- YInS2 (R-3m, #166): SCAN+rVV10 calculated smallest direct gap 2.321 eV
- B1 RbF, +2% [110] uniaxial strain, lateral dimensions fixed: HSEsol calculated smallest direct gap 7.642 eV; vs expt.: unstrained RbF (rock salt, Fm-3m): band gap = 10.3 eV (mostly low-temperature values)
- KScSSe (R3m, #160): DFT (r2SCAN) calculated smallest direct gap 2.512 eV
- Hg3MgS4 (Amm2): DFT (LDA) (remark: doubtful: the gap is so narrow that the bands may be crossed or inverted) calculated smallest direct gap 0.139 eV
- C3H9ClSn (P2_1/m, #11): SCAN calculated smallest direct gap 5.164 eV
- PtSCl2 (P-1, #2), biaxial ε∥ = +2.4%, (100) plane: GLLB-SC calculated smallest direct gap 3.109 eV
- orthorhombic CaCl2 (Pnnm, #58): DFT (r2SCAN) calculated smallest direct gap 6.190 eV; vs expt.: band gap = 10.5 eV (single crystal, XPS and quantum yield)
- CH4N2S (P21/c), at 4 GPa: HISS calculated smallest direct gap 5.821 eV, direction-averaged hole mass mh (harmonic mean) 1.728 m₀
- Ru2Ge3 (R-3c, #167), biaxial ε∥ = -0.5%, (10-10) plane: DFT (PBEsol) (remark: doubtful: the gap is so narrow that the bands may be crossed or inverted) calculated smallest direct gap 0.207 eV; vs expt.: unstrained Ru2Ge3 (tetragonal (high-temperature), P-4c2): band gap = 0.34 eV (high-temperature phase, from resistivity, resistivity vs temperature)
- CTe2 (P42/mnm), at 2 GPa: DFT (LDA) calculated smallest direct gap 0.555 eV
- SrCaTi4O10 (P1, #1): AK13 calculated smallest direct gap 3.283 eV
- C6Cl2N2S4 (P21/c), at 4 GPa: HISS calculated smallest direct gap 1.425 eV
- Mg2CdZnS4 (P3m1), -1.2% biaxial strain in the (0001) plane: DFT (LDA) calculated smallest direct gap 1.653 eV
- Ca4Mg2As2BiSb (Cm), +0.5% uniaxial strain along [001]: PBE0 calculated smallest direct gap 2.273 eV
- MgZnO2 (I-42d, #122), biaxial ε∥ = +0.75%, (001) plane: hybrid DFT (HSE06) calculated smallest direct gap 3.681 eV, direction-averaged hole mass mh (harmonic mean) 1.144 m₀; vs expt.: MgZnO2 (alloy, P63mc): band gap = 4.5 eV (film)
- C3S8 (P-1, #2), at 3 gigapascals: r²SCAN+rVV10 calculated smallest direct gap 1.594 eV
- C9H10P2 (P21): r²SCAN+D3(BJ) calculated smallest direct gap 3.325 eV
- reidite (ZrSiO4) (I41/a), at 8 GPa: DFT (LDA) calculated smallest direct gap 4.368 eV
- bixbyite In2O3 (Ia-3), -0.75% biaxial strain in the (111) plane: hybrid DFT (HSE06) calculated smallest direct gap 2.617 eV; vs expt.: unstrained In2O3 (cubic, Ia-3): band gap = 2.8 eV
- MgZn2SSe2 (P3m1): evGW0@r²SCAN calculated smallest direct gap 1.629 eV
- C2N2S2 (P2_12_12_1, #19): MN12-SX calculated smallest direct gap 3.960 eV
- YSc4InN6 (P3m1, #156): TPSSh calculated smallest direct gap 1.881 eV
- PbMg2Cl6 (P-31m, #162): TASK calculated smallest direct gap 5.983 eV
- ilmenite-type MgSnO3: HSE06@PBE calculated smallest direct gap 4.658 eV